Calculated properties

formula & space group & case & theory & remark & calculated lowest direct bandgap [eV] & measured \\
\hline
InGa2AlO6 & R3 & +2.4% biaxial strain in the (0001) plane, other dimensions held & HSE06@PBE & - & 3.915 & - \\
gray Se & - & - & GLLB-SC & - & 1.972 & smallest direct gap 1.95 eV (at an unstated temperature) \\
Rb2KAsF6 & Fm-3m & on the lattice of Rb2KInF6 & AM05 & - & 4.566 & - \\
hexagonal Cs$_{5}$AgTe$_{3}$ & P$\bar{6}$2m & - & GGA-PBEsol & - & 1.237 & - \\
half-Heusler ScNiBi & - & - & GW (G0W0@PBE) & - & 0.810 & - \\
tetragonal Ga$_{2}$AlAs$_{3}$ & I$\bar{4}$m2 & - & GGA-PBE & - & 0.626 & - \\
trigonal Ba$_{3}$SrTaNbO$_{9}$ & P3m1 & - & GGA-PBEsol & - & 3.185 & - \\
tetragonal SnSi$_{3}$ & P$\bar{4}$m2 & -1% (110) biaxial strain & GW (G0W0@PBE) & - & 0.807 & - \\
orthorhombic ZrSi$_{2}$O$_{6}$ & C222 & - & LDA & - & 5.009 & - \\
zinc-blende SiSn & - & - & HSE & - & 1.405 & - \\
tetragonal PbTiO$_{3}$ & P4mm & +0.8% (110) biaxial strain & GW (G0W0@PBE) & - & 4.002 & - \\
trigonal GaAlN$_{2}$ & P3m1 & - & LDA & - & 3.172 & - \\
W3MoSe12 & P4 & at 1 GPa & LDA & doubtful: the gap is so narrow that the bands may be crossed or inverted & 0.249 & - \\
monoclinic Ge$_{3}$Cl$_{8}$ & P2$_{1}$/c & +1.6% axial strain along [010] at fixed cross-section & HSE06@PBE & - & 2.439 & - \\
HfSi2O6 & C2 & - & HSE06@PBE & - & 6.986 & - \\
tetragonal GeSi$_{5}$N$_{8}$ & I$\bar{4}$ & - & HSE & - & 5.448 & - \\
24R-SiC & R3m & +2.4% biaxial strain in the (10-10) plane, other dimensions held & GGA-PBE & - & 2.788 & unstrained SiC (3C, F-43m): smallest direct gap 6.0 eV (298 K) \\
MgMn2Se3 & Cmcm & +3% biaxial strain in the (001) plane & mBJ & - & 1.586 & - \\
orthorhombic NaCuH$_{2}$O$_{2}$ & Pccm & - & r²SCAN & doubtful: it relaxed to a cell whose proportions differ from the given one's by over 8% & 0.477 & - \\
monoclinic Mg$_{3}$Zn$_{3}$Al$_{4}$N$_{8}$ & C2 & - & HSE06@PBE & - & 3.428 & - \\
monoclinic InSc$_{2}$BN$_{4}$ & Cm & -0.75% (010) biaxial strain & RPBE & doubtful: this method may have relaxed the cell to another structure than the given one & 0.884 & - \\
cubic Cs$_{2}$LiInCl$_{6}$ & Fm$\bar{3}$m & - & HSE06@PBE & - & 4.058 & - \\
In2TeSe & R3m & - & PBEsol+D3(BJ) & - & 0.272 & - \\
InGaSe2 & P-6m2 & - & PBE+D3(BJ) & - & 0.414 & - \\